Simulation summary

monoclinic Y₅AgS₄ (space group No. 12) by PET-MAD-S 1.6 (machine-learned potential) -> elastic-constant Debye temperature TD 304.5 K
monoclinic Ag₈Zn₂Ga (space group No. 12) by SOGGA -> N(E) within ~0.4 eV of EF 0.272 states/eV per atom
elpasolite Rb₂NaAlF₆ (space group No. 225), Pb_Al, 1 in 4 by DFT-r2SCAN -> unit cell dimension a 8.469 Å, average of the 6 shortest interatomic distances from the doping site 2.184 Å, lattice volume change on a per-atom basis 7.824 %
hexagonal ZrCu₅ (space group No. 191), V_Cu⁰ (12-fold site), 36-atom cell by DFT-r2SCAN -> mean radial displacement of the defect's first coordination shell (positive outward) -0.041 Å, maximum displacement of a host atom from its unrelaxed position 0.129 Å
Ni6Zn2C (space group P4/mmm) by DFT-r2SCAN (remark: doubtful: the average over energy may be far from the value at the Fermi level itself, and can even change the other way) -> N(E) within ~0.4 eV of EF 0.576 states/eV per atom
tetragonal Co₂AuS₄ (space group No. 141), V_S⁰, 28-atom cell, from the pure elements by DFT-PBEsol -> E_form 2.14 eV
rhombohedral ordered In₀.₈₇₅Ga₀.₁₂₅P₀.₅As₀.₅ (space group No. 160) by DFT-r2SCAN -> unit cell dimension a 4.209 Å, lattice parameter c 82.58 Å
hexagonal CaCo₂In₉ (space group No. 191), Rh_Co, 1 in 6 by DFT-PBEsol -> N(E) within ~0.4 eV of EF 0.358 states/eV per atom
Sr2NH (space group R-3m), (10-10) surface, 5.4 Å film by sX-LDA (remark: doubtful: it includes the strain energy of another functional's geometry) -> surface energy σ 1.01 J/m2
tetragonal Ti₂Pd₂Ag (100) surface (space group No. 127), 7.4 Å film by MACE-MPA-0 (machine-learned potential) -> surface energy σ 1.66 J/m2
tetragonal Ir₃Rh₅ (110) surface (space group No. 123), 3.8 Å film by DFT-PBEsol -> surface energy σ 3.04 J/m2
rhombohedral CsNbCl₆ (space group No. 166) by DFT-r2SCAN -> calculated widest DOS gap near the Fermi level EF 2.356 eV, calculated energy gap between occupied and unoccupied states 2.356 eV
BiSbSeTe2 (space group R-3m), sheet, 3 layers by HSE06+D3(BJ) -> electron band mass 0.09 m0
Cs2TcBr6 (space group Fm-3m), (110) surface, 14.8 Å film by DFT-r2SCAN -> ⟨dNN⟩ 2.783 Å, z_max − z_min of the slab's atomic positions 14.78 Å, minimum nearest-neighbour distance 2.492 Å
HfS2 (space group Fd-3m), (001) surface, 5.1 Å film by r2SCAN+D3(BJ) -> surface energy σ 0.73 J/m2
ringwoodite (Mg₂SiO₄), Ir_Mg, 1 in 8 by DFT-HSE06 (remark: doubtful: it includes the strain energy of another functional's geometry) -> substitution energy E_sub 7.14 eV
Ta2Ni3Ge (space group P63/mmc), (10-10) surface, 12.6 Å film by DFT-HSE06 (remark: doubtful: it includes the strain energy of another functional's geometry) -> surface energy σ 2.63 J/m2
orthorhombic NbIr (space group No. 51) by r2SCAN+rVV10 -> N(E) within ~0.4 eV of EF 0.810 states/eV per atom
cubic Ti₂CoCu (110) surface (space group No. 225), 8.4 Å film by vdW-DF3-opt2 -> work function Φ 4.28 eV
rhombohedral CdGaSbSe (112̄0) surface (space group No. 160), 6.5 Å film by DFT-HSE06 -> surface energy σ 0.42 J/m2
rhombohedral SrCoNi₂ (112̄0) surface (space group No. 166), 6.0 Å film by DFT (LDA) -> surface energy σ 1.96 J/m2
orthorhombic RuNi₅ (010) surface (space group No. 59), 15.0 Å film by DFT-r2SCAN -> ⟨dNN⟩ 2.452 Å, z_max − z_min of the slab's atomic positions 13.62 Å, minimum nearest-neighbour distance 2.401 Å
orthorhombic ordered Hf₀.₅Zr₀.₅InN₂ (space group No. 74) by DFT-PBEsol -> volume per atom 12.2 Å3/atom
orthorhombic RhCuZn₆ (space group No. 25), V_Cu⁰, 32-atom cell by DFT (LDA) -> N(E) within ~0.4 eV of EF 0.312 states/eV per atom
Cu3Sn2Bi (space group P63/mmc), (10-10) surface, 7.3 Å film by r2SCAN+SOC (remark: doubtful: it includes the strain energy of another functional's geometry) -> surface energy σ 0.59 J/m2
tetragonal HfFe₄Ge₆ (001) surface (space group No. 121), 8.6 Å film by PET-OMat-S (machine-learned potential) -> surface energy σ 1.51 J/m2
monoclinic Ca₂Pd₆Sb (100) surface (space group No. 12), 14.2 Å film by DFT-r2SCAN -> N(E) within ~0.2 eV of EF 0.454 states/eV per atom
ordered WS₁.₄Se₀.₆, Te_S (site 3 of 7) in a sheet, 1 in 14 by TASK (remark: doubtful) -> valence band maximum below the vacuum level 5.48 eV
rhombohedral GdCuO₂ (space group No. 166) by HISS -> maximum atom-resolved spin moment 6.929 μB
trigonal Cd₄Zn₂S₅Te (space group No. 156), V_S⁰ (site 2 of 5), 36-atom cell, from the pure elements by r2SCAN+rVV10 -> E_form 3.11 eV
monoclinic Hf₃S₄SeTe (space group No. 8) by HSE06+D3 -> calculated band-gap energy 0.66 eV
monoclinic InBr₃ (space group No. 12) by BEEF-vdW -> volume per atom 35.2 Å3/atom; vs observed: volume = 30.33 Å³/atom (diffraction)